DFT results

r2SCAN run on ScSbO₃ (Pnma, No. 62) finished: ΔEf = -2.48 eV/atom
r2SCAN+rVV10 run on KLuTe₂ (R3̄m, No. 166) finished: ΔEf = -1.57 eV/atom
r2SCAN run on CaSO₄·2H₂O gypsum finished: ΔEf = -1.70 eV/atom; vs observed: formation enthalpy = -2021.1 kJ/mol for CaSO4(H2O)2 (gypsum, 298 K)
r2SCAN+rVV10 run on La4Zn3Sb8 (P-42m) finished: ΔEf = -0.89 eV/atom
r2SCAN+rVV10 run on CaSnTe₂ (R3̄m, No. 166) finished: ΔEf = -1.05 eV/atom
HSE06 run on Ca₂CdSb₂ (Cmc2₁, No. 36) finished: ΔEf = -0.91 eV/atom
r2SCAN+rVV10 run on Tl₂SnI₄ (Pbam, No. 55) finished: ΔEf = -0.63 eV/atom
r2SCAN run on Cs₂BiReO₆ (R3, No. 146) finished: ΔEf = -1.72 eV/atom
HSE06 run on Ca₃CTe (Pm3̄m, No. 221) finished: ΔEf = -0.58 eV/atom
r2SCAN run on LiBa₂GaO₄ (Cmc2₁, No. 36) finished: ΔEf = -2.53 eV/atom
r2SCAN+rVV10 run on TlPbCl3 (R3c) finished: ΔEf = -1.32 eV/atom
r2SCAN+rVV10 run on BiTe₂Se (Cmcm, No. 63) finished: ΔEf = -0.12 eV/atom
r2SCAN run on ZrV₂H₃ (R3m, No. 160) finished: ΔEf = -0.34 eV/atom
r2SCAN run on Ti5Sn3Se (P63/mcm) finished: ΔEf = -0.59 eV/atom
HSE06 run on CdAl₂Se₄ (cadmium aluminum selenide) (Fd3̄m, No. 227) finished: ΔEf = -0.92 eV/atom
r2SCAN+rVV10 run on MnI₂ (manganese(II) iodide) (I4̄2d, No. 122) finished: ΔEf = -0.77 eV/atom; vs observed: MnI2 (P-3m1): formation enthalpy = -238.9 kJ/mol (298 K)
r2SCAN run on LiMgPd₂Sb₂ (P4̄m2, No. 115) finished: ΔEf = -0.61 eV/atom
r2SCAN run on CaTi₂Al₂₀ (Fd3̄m, No. 227) finished: ΔEf = -0.20 eV/atom
r2SCAN+rVV10 run on Li6Ba2Au (Cmcm) finished: ΔEf = -0.16 eV/atom
r2SCAN run on CuAu₂Sn₃Sb₃ (R3m, No. 160) finished: ΔEf = -0.04 eV/atom
r2SCAN run on La₂Pd₂GeAs (P6̄m2, No. 187) finished: ΔEf = -1.20 eV/atom
r2SCAN run on Li₂MoO₄ (lithium molybdate) (P4̄2m, No. 111) finished: ΔEf = -2.25 eV/atom; vs observed: Li2MoO4 (R-3): formation enthalpy = -1520 kJ/mol (298.15 K, National Bureau of Standards evaluation of thermochemical measurements)
r2SCAN run on Sr₂BiTaO₆ (P2₁/c, No. 14) finished: ΔEf = -2.77 eV/atom
r2SCAN run on Cs₂PtP₂ (I4/mmm, No. 139) finished: ΔEf = -0.58 eV/atom
r2SCAN run on PaBi (R3̄m, No. 166) finished: ΔEf = -0.25 eV/atom
r2SCAN run on RbNa₂CuCl₄ (Cmcm, No. 63) finished: ΔEf = -1.75 eV/atom
r2SCAN+U run on Pb2FeVO6 (I4mm) finished: ΔEf = -1.79 eV/atom
r2SCAN run on LaTcRu (Imma, No. 74) finished: ΔEf = -0.05 eV/atom
r2SCAN run on CuScSeS (C2/m) finished: ΔEf = -1.39 eV/atom
r2SCAN+rVV10 run on NiPo₂ (P3̄m1, No. 164) finished: ΔEf = -0.09 eV/atom
r2SCAN+U run on Co₂V₂O₇ (cobalt pyrovanadate) (P2₁/c, No. 14) finished: ΔEf = -2.01 eV/atom
r2SCAN+D3 run on BaN₂ (barium pernitride) (C2/m, No. 12) finished: ΔEf = -0.67 eV/atom; vs observed: BaN2 (C2/c): formation enthalpy = -172 kJ/mol